Simulation summary

## 2H-MoSe2
DFT (r2SCAN) results
E_form: -0.75 eV/atom
observed: formation enthalpy = -234.2 kJ/mol (powder, 298.15 K, fluorine-combustion calorimetry)

## pyrite-type PtSb2
SCAN results
V/N: 22.5 Å3/atom
observed: volume = 22.28 Å³/atom (diffraction)

## alpha-KHF2 (space group I4/mcm)
rev-vdW-DF2 results
unit cell dimension a: 5.656 Å
c lattice constant: 6.754 Å
observed: a = 5.681, c = 6.824 Å (tetragonal)

## α-Sm (space group R-3m, rhombohedral)
PBE0 results
remark: 4f moments left out
magnetization M: 0.01 μB/atom

## tetragonal LaC2 (space group I4/mmm, tetragonal)
r2SCAN+D3 results
unit cell dimension a: 3.935 Å
c lattice constant: 6.561 Å
observed: a = 3.934, c = 6.572 Å (diffraction)

## filled skutterudite LaRu4Sb12
BLYP results
V/N: 26.0 Å3/atom

## Na3Li(SO4)2·6H2O (space group R3c, rhombohedral)
DFT (r2SCAN) results
atomisation energy per atom: 3.90 eV/atom

## Ca4PrO(BO3)3 (space group Cm, monoclinic)
r2SCAN+rVV10 results
E_form: -3.24 eV/atom

## Na2Ti3O7 (space group P21/m)
PBE0 results
unit cell dimension a: 8.569 Å
b: 3.775 Å
c lattice constant: 9.126 Å
β angle: 101.65 degrees

## Pb (space group Fm-3m)
rVV10 results
V/N: 32.6 Å3/atom
observed: volume = 30.33 Å³/atom (diffraction)

## orthorhombic YFeO3 (space group Pnma), on the r2SCAN+U structure
G₀W₀@r2SCAN+U results
calculated direct band gap: 3.88 eV
observed: band gap = 2.6 eV (n-type)

## layered perovskite La2Ti2O7 (space group P21, monoclinic)
DFT (r2SCAN) results
remark: of the electrons alone, at long wavelengths
refractive index: 2.27
linear birefringence: 0.110

## Nb (space group Im-3m)
optB86b-vdW results
unit cell dimension a: 3.289 Å
observed: a = 3.3 Å (293 K, X-ray diffraction)

## Cu2ZnSiS4 (space group Pmn21)
SCAN results
V/N: 17.8 Å3/atom
observed: volume = 18.26 Å³/atom (296 K, diffraction)

## szomolnokite (FeSO4·H2O) (space group C2/c, monoclinic)
LAK results
V/N: 10.2 Å3/atom
observed: volume = 10.10 Å³/atom (113 K, diffraction)

## Pb2MnO4 (space group P-421c, tetragonal)
HSEsol results
remark: in its own antiferromagnetic order
magnetization M: 0.00 μB/atom